| Compound | Symmetry | System | Functional | Remark | Result | measured |
|---|---|---|---|---|---|---|
| orthorhombic NiCoFe2(001) surface | #63 | d_slab = 8.2 Å | DFT-PBE | - | mean NN distance 2.415 Å; film thickness (nucleus to nucleus) 6.340 Å; shortest interatomic distance 2.382 Å | - |
| hcp Ag | P63/mmc | - | PET-MAD-S 1.6 (machine-learned potential) | - | volume per atom 17.5 Å3/atom | volume 17.81 Å³/atom (diffraction) |
| W2AlN | P63/mmc | O substituting for N, 1 in 8 | DFT-r2SCAN | - | DOS near EF (about ±0.4 eV) 0.508 states/eV per atom | - |
| orthorhombic GaNi2Sb(100) surface | #31 | d_slab = 5.5 Å | DFT-PBE | - | work function φ 4.64 eV | - |
| orthorhombic Al4TaTi(010) surface | #38 | d_slab = 5.9 Å | DFT-PBEsol | - | calculated bandgap energy 0.00 eV | - |
| rhombohedral ordered Ba0.2Sr0.8 | #166 | - | rev-vdW-DF2 | - | volume per atom 56.1 Å3/atom | - |
| B2 AlRu | Pm-3m | - | MACE-MPA-0 (machine-learned potential) | - | volume per atom 13.6 Å3/atom | volume 13.39 Å³/atom (diffraction) |
| cubic Al2IrMg | #225 | Vac(Ir)^0, 32-atom supercell, referenced to the pure elements | DFT-PBE | - | formation energy 0.80 eV | - |
| B1 lithium chloride(110) surface | - | d_slab = 14.6 Å | PBE+D3(BJ) | - | electron affinity (EA) 1.60 eV | - |
| rhombohedral SnPb4Se4Te(11-20) surface | #160 | d_slab = 4.3 Å | DFT-PBEsol | - | ionisation energy 4.65 eV | - |
| orthorhombic Sc5Y3N8 | #25 | Vac(N)^0 (site 1 of 6), 32-atom supercell, referenced to the pure elements | PET-OMat-S (machine-learned potential) | - | formation energy 3.37 eV | - |
| rock salt caesium bromide(001) surface | - | d_slab = 10.8 Å | DFT-r2SCAN | doubtful: it includes the strain energy of another functional's geometry | surface energy 0.09 J/m^2 | - |
| CdZnO2 | Pm | - | DFT-PBE | doubtful | DOS near EF (about ±0.4 eV) 0.029 states/eV per atom | - |
| monoclinic ZnCdMg2O4 | #8 | - | DFT-PBE | - | bulk modulus B0 110 GPa | - |
| Sr2HfTiO6 | I4/m | (100) surface, 8.5 Å film | DFT-PBE | - | ionisation energy 6.01 eV | - |
| TaNbAsP | Imm2 | - | PET-OMat-S (machine-learned potential) | without LO-TO splitting | highest-frequency Γ mode without LO–TO splitting 367 1/cm | - |
| thallium indium sulfide-II | - | - | DFT-HSE06 | - | calculated Eg^dir 1.755 eV | TlInS2 (layered, C2/c): smallest direct gap 2.58 eV (10 K, absorption and reflection spectroscopy) |
| orthorhombic Li4Mg2SiSn | #35 | Vac(Si)^0, 32-atom supercell, referenced to the pure elements | SevenNet-l3i5 (machine-learned potential) | - | formation energy 1.60 eV | - |
| orthorhombic Cd5Pt5Sr2 | #38 | Vac(Sr)^0, 36-atom supercell, referenced to the pure elements | DFT-PBEsol | - | formation energy 2.69 eV | - |
| SiGe | P3m1 | (11-20) surface, 6.0 Å film, hydrogen-capped | RPBE | doubtful: it includes the strain energy of another functional's geometry | surface energy γ relative to the bulk crystal and gas-phase H2 0.087 J/m^2 | - |
| tellurium-I(10-11) surface | - | d_slab = 8.4 Å | PBEsol+SOC | - | surface energy 0.33 J/m^2 | - |
| fcc cobalt metal | - | Ru(Co), dopant: Ru, 12.5% | DFT-PBE | - | DOS near EF (about ±0.4 eV) 1.291 states/eV per atom; spin polarization P close to the Fermi level -43.18 %; net spin magnetization integrated over the cell 12.42 Bohr magnetons; largest on-site spin moment 1.949 Bohr magnetons | - |
| Mg3ZnO4 | R-3m | - | PBE+D3(BJ) | - | calculated bandgap energy 3.15 eV | - |
| luzonite-type In3GaAs4 | P-43m | - | PET-OMAD-S+D3(BJ) (machine-learned potential) | - | enthalpy of formation -0.15 eV atom⁻¹ | - |
| TaWN2 | Pmm2 | Ru substituting for Ta (site 2 of 2), 1 in 6 | DFT-PBE | - | substitutional energy 2.63 eV | - |
| YN (yttrium(III) nitride) | - | (001)-cut slab, ca. 12 Å thick, outermost yttrium exchanged for lanthanum | DFT (LDA) | - | mean NN distance 2.356 Å; distance between the outermost atomic planes 9.935 Å; distance from a substituted site to the nearest host atom in the film 2.423 Å | - |
| W3MoTe4Se4 | Pm | - | PET-OMAD-S (machine-learned potential) | doubtful: it includes the strain energy of another functional's geometry | E_mix (ref. W3MoTe8 and W3MoSe8, both Pm) -8.769 meV per atom | - |
| wurtzite indium monoantimonide(10-10) surface | - | d_slab = 8.0 Å | DFT-PBEsol | - | electron affinity (EA) 3.94 eV | InSb (F-43m): electron affinity 4.59 eV (300 K) |
| monoclinic SnSSe | #12 | - | PBE+D3(BJ) | - | lattice parameter a 13.45 Å; b-axis length 3.757 Å; cell parameter along the c axis 6.489 Å; volumetric mass density 5.271 g/cc; mean NN distance 2.635 Å; lattice parameter β (conventional cell) 118.0 degrees | - |
| rhombohedral ZnCdGe2O6 | #146 | - | DFT-r2SCAN | - | volume per atom 10.6 Å3/atom | - |
| hexagonal CuBa(10-10) surface | #194 | d_slab = 3.9 Å | DFT-PBE | - | work function φ 2.62 eV | CuBa (P63/mmc): work function 2.5 eV |
| tetragonal ordered Sn0.5Si0.5O2 | #109 | - | DFT (LDA) | - | hole effective mass (harmonic mean over directions) 1.378 m0 | - |